Calculated properties

1. SrCaAsN (Cmcm, no. 63): SevenNet-l3i5 (machine-learned potential) E_form -0.76 eV atom⁻¹
2. famatinite-type In3GaAs4: mBJ theoretical band-gap energy 0.72 eV; vs experimental value: In0.75Ga0.25As (alloy, F-43m): band gap = 0.57 eV (12 K, band-to-band photoluminescence peak)
3. Ag4Au5Pd (P2/m): PET-OMat-S (machine-learned potential) E_form -0.09 eV atom⁻¹
4. zircon GdVO4, uniaxial [001] strain of -2.4%, laterally clamped: MVS maximum spin magnetic moment on a single atom 6.742 Bohr magnetons
5. CuAlSSe (I2_12_12_1, no. 24): HSEsol theoretical Eg (direct) 2.568 eV
6. LaYScAlO6 (R3): DFT (PBEsol) (remark: doubtful) average electron effective mass 0.97 m₀
7. VHf2SeS5 (Cm, no. 8): DFT (PBEsol) net magnetic moment μ 0.11 μB/atom
8. Ta2Mo9 (C2/m, no. 12), +1.5% shear deformation between [001] and [010]: DFT (PBEsol) density of states within about 0.4 eV of the Fermi energy 0.525 states/eV per atom, energy relative to the unstrained structure 1.195 meV per atom, shear stress 1.603 GPa
9. CrB-type NbB (Cmcm, no. 63), +2% (010) biaxial strain: r2SCAN meta-GGA cell volume per atom 11.8 Å³/atom; vs experimental value: unstrained NbB (Cmcm): volume = 11.39 Å³/atom (diffraction)
10. WAu7 (I4/mmm): EAM (force field) (remark: doubtful: it relaxed to a cell whose proportions differ from the given one's by over 8%) polycrystalline shear modulus in the Voigt-Reuss-Hill approximation 27.49 GPa, Young's modulus (Voigt–Reuss–Hill average) 78.09 GPa, elastic stiffness constant C11 183.1 GPa, elastic stiffness constant C12 149.5 GPa, elastic stiffness constant C13 156.5 GPa, elastic stiffness constant C33 183.2 GPa
11. CdMoF6 (R-3), -1.6% biaxial strain in the (0001) plane: r2SCAN meta-GGA maximum spin magnetic moment on a single atom 1.281 Bohr magnetons
12. WV2O6 (C2, no. 5), FM spin arrangement: DFT-LDA net magnetic moment μ 0.38 μB/atom
13. CrSbS2 (C2/m, no. 12): r2SCAN meta-GGA cell volume per atom 21.0 Å³/atom
14. Pb2RuTaO6 (P4/mmm, no. 123): DFT (PBEsol) E_form -1.70 eV atom⁻¹
15. InGaAlP3 (P3m1, no. 156): r2SCAN meta-GGA cell volume per atom 22.1 Å³/atom
16. HgZnS2 (R3m, no. 160): Stillinger-Weber (force field) lowest zone-center optical phonon frequency (negative if imaginary) 74.82 1/cm